Formula, Space group, System, Functional, Remark, Result, lab value
α-SnSe, Pnma, "2D form, 3 layers", LAK, -, calculated band gap 1.2 eV, "SnSe (alpha phase, Pnma): band gap = 1.4 eV (few layers, film, 6 layers, 4.2 K, scanning tunneling spectroscopy)"
NiAs-type PtBi, -, "neutral Bi vacancy (V_Bi), 48-atom cell", PBEsol, doubtful, density of states within about 0.4 eV of the Fermi level 0.547 states/eV per atom, -
γ-GaSe, -, "neutral Se vacancy (V_Se) (site 1 of 2), under -1.5% of biaxial strain in the (0001) plane, 28-atom cell", PBE+D3(BJ), -, calculated widest gap near the Fermi level 0.678 eV; calculated gap between filled and empty levels 0.678 eV, undoped GaSe (R3m): band gap = 2.0 eV
TiPtSi2, P21/m, "(010) surface, 5.6 Å film", PBEsol, -, calculated band gap 0.0 eV, -